Simulation summary

Q: What does r2SCAN give for Ni substituting for Ga (Ni_Ga) in L12 Fe₃Ga (1-in-8 replacement)?
A: The near-Fermi-level density of states (DOS, window half-width ≈ 0.4 eV) is 0.566 states/eV per atom, the near-EF spin polarization is -54.66 %, the total spin magnetic moment of the cell is 60.6 Bohr magnetons and the highest spin moment of any atom is 2.681 Bohr magnetons.

Q: What does PBEsol give for a neutral Zn antisite on the Ag site (Zn_Ag) (site 1 of 6) in BaAg₁₀Zn₂ [P1̄] (26-site supercell)?
A: The near-Fermi-level density of states (DOS, window half-width ≈ 0.4 eV) is 0.328 states/eV per atom.

Q: What does PBEsol give for TiNb₂Ga₄ [I4/mmm]?
A: The elastic stiffness coefficient c33 is 237.9 GPa, the elastic stiffness coefficient c44 is 79.86 GPa, the Voigt-Reuss-Hill Poisson ratio ν_VRH is 0.253, the polycrystalline longitudinal elastic wave velocity vl is 5.818 km s⁻¹, the aggregate shear-wave velocity VS is 3.346 km s⁻¹ and the elastic Debye temperature θD is 435.8 K.

Q: What does r2SCAN+D4 give for Tl substituting for Cd (Tl_Cd) in CdP₂ [Pna2₁] (1-in-8 replacement)?
A: The substitution energy is 1.5 eV.

Task: estimate the PBEsol+DMFT result for a neutral Tl self-interstitial (Tlᵢ) in TlMnAlF₆ [P312] (27-site supercell).
Answer: largest paramagnetic-state d-shell local moment at long times 4.923 Bohr magnetons and max. instantaneous d moment 4.930 Bohr magnetons

Q: What does optB88-vdW give for a neutral Hf antisite on the Ir site (Hf_Ir) in HfIrAl₅ [P4/mmm] (56-site supercell)?
A: The near-Fermi-level density of states (DOS, window half-width ≈ 0.4 eV) is 0.370 states/eV per atom.

Task: estimate the PBEsol result for Bi substituting for Mn in CsMnCl3 [Pm-3m] (1 in 8).
Answer: total spin magnetic moment of the cell 4 Bohr magnetons and highest spin moment of any atom 4.364 Bohr magnetons

Q: What does HSE06 give for Cs₄O₅At [I4]?
A: The near-Fermi-level density of states (DOS, window half-width ≈ 0.4 eV) is 0.270 states/eV per atom.

Task: estimate the HISS result for O substituting for F (O_F) (site 1 of 2) in In₂ZrF₆ [C2/m] (1-in-18 replacement).
Answer: computed HOMO-LUMO gap 1.483 eV, total spin magnetic moment of the cell 1 Bohr magnetons and highest spin moment of any atom 0.138 Bohr magnetons

Task: estimate the HSE06 result for Sn substituting for Si in MgLaPdSi2 [I-4m2] (1 in 10).
Answer: near-Fermi-level density of states (DOS, window half-width ≈ 0.4 eV) 0.211 states/eV per atom

Task: estimate the HSE06 result for the MgPtPd₄ (100) surface [Cmmm] (3.9 Å slab) (remark: doubtful: it includes the strain energy of another functional's geometry).
Answer: surface energy per unit area 1.6 J/m2

Q: What does PBEsol give for the AgCu₂ (112̄0) surface [P3̄m1] (4.0 Å slab)?
A: The surface energy per unit area is 1.5 J/m2.

Task: estimate the PBEsol result for B substituting for Sn (B_Sn) in α-SnO (1-in-16 replacement).
Answer: near-Fermi-level density of states (DOS, window half-width ≈ 0.4 eV) 0.104 states/eV per atom

Q: What does HSE06 give for the Ti₂CuAl₃ (101̄0) surface [P6₃/mmc] (8.9 Å slab)?
A: The computed electronic band gap is 0.0 eV.

Q: What does rVV10 give for a neutral Se self-interstitial (Seᵢ) in ZrSn₃S₇Se [P1] (24-site supercell)?
A: The computed HOMO-LUMO gap is 0.000 eV.

Q: What does HSE06 give for a (100) film of IrCuZnGa (about 10 Å thick, with Li for the outermost Cu)?
A: The computed electronic band gap is 0.0 eV.

Task: estimate the MS-PBEl result for a neutral W self-interstitial (Wᵢ) in W₂TiMoSe₈ [Pmm2] (24-site supercell, all Δμ = 0 relative to the elemental phases) (remark: doubtful: it includes the strain energy of another functional's geometry).
Answer: defect formation energy 2.8 eV

Task: estimate the PBEsol result for a neutral Ag vacancy (V_Ag) (4-fold site) in CsAgCl₃ [I4/mmm] (40-site supercell).
Answer: near-Fermi-level density of states (DOS, window half-width ≈ 0.4 eV) 0.250 states/eV per atom

Task: estimate the HSE06 result for a neutral Cu antisite on the Pd site (Cu_Pd) in Sc₄Pt₂PdCu [R3̄m] (32-site supercell, all Δμ = 0 relative to the elemental phases) (remark: doubtful: it includes the strain energy of another functional's geometry).
Answer: defect formation energy 1.4 eV

Q: What does SevenNet-l3i5 (machine-learned potential) give for Ta2CrS6 [P-31m] (remark: doubtful: it includes the strain energy of another functional's geometry)?
A: The ΔH_mix relative to TaS₂ (P3̄m1) and CrS₂ (P3̄m1) is -43.27 meV/atom.

Q: What does PET-OMat-S (machine-learned potential) give for Nb₄Ru₅Co [C2/m]?
A: The formation energy from the elements is -0.2 eV atom⁻¹.

Q: What does PBEsol give for a (010) surface slab of La₆Ag₅Al (slab thickness ca. 8 Å, Miller indices {110} in the underlying cubic lattice, Au substitution at the outermost Ag positions)?
A: The average distance from each atom to its closest neighbor is 3.118 Å, the thickness d from the bottommost to the topmost atom is 5.287 Å and the nearest-neighbor distance between a substituted site and the rest of the film is 2.996 Å.

Task: estimate the r2SCAN result for the NbWMo₄ (010) surface [Cmm2] (8.9 Å slab).
Answer: average distance from each atom to its closest neighbor 2.681 Å, slab thickness d between the centres of the outermost atoms 6.883 Å and minimum interatomic distance 2.643 Å

Q: What does HSE06 give for chalcostibite CuSbS₂?
A: The computed widest band gap in the vicinity of the Fermi level is 1.575 eV and the computed HOMO-LUMO gap is 1.575 eV.
Experimentally, it has a band gap of 1.4 eV (powder, diffuse reflectance).

Q: What does HSE06 give for TiZnBi [I4/mmm]?
A: The near-Fermi-level density of states (DOS, window half-width ≈ 0.2 eV) is 0.423 states/eV per atom.

Task: estimate the OFR2 result for Al substituting for Si (next to 2 C) in SnSi3CGe3 [Pmm2] (16.7% Al).
Answer: near-Fermi-level density of states (DOS, window half-width ≈ 0.4 eV) 0.149 states/eV per atom

Task: estimate the r2SCAN0 result for TiSn3O8 [Immm] (remark: doubtful: it includes the strain energy of another functional's geometry).
Answer: ΔH_mix relative to SnO₂ (P42/mnm) and TiO₂ (P42/mnm) 23.75 meV/atom

Task: estimate the optPBE-vdW result for CaNi₂P₄ [Fddd] (remark: doubtful: it includes the strain energy of another functional's geometry).
Answer: formation energy from the elements -0.6 eV atom⁻¹

Task: estimate the HISS+SOC result for a (110) film of Hf2ZnIn (about 8 Å thick, with Mg for the outermost In).
Answer: computed electronic band gap 0.0 eV

Q: What does PBEsol give for the SrAgCu (112̄0) surface [P6̄m2] (13.4 Å slab)?
A: The work function Φ is 3.3 eV.

Task: estimate the PET-OMat-S (machine-learned potential) result for a neutral Pd antisite on the Ni site (Pd_Ni) in a sheet of TaPdNiTe₃ (36-site supercell, all Δμ = 0 relative to the elemental phases).
Answer: defect formation energy 0.1 eV

Task: estimate the r2SCAN result for the Zr₂N₂Te (112̄0) surface [P6₃/mmc] (3.7 Å slab).
Answer: ionization energy 5.7 eV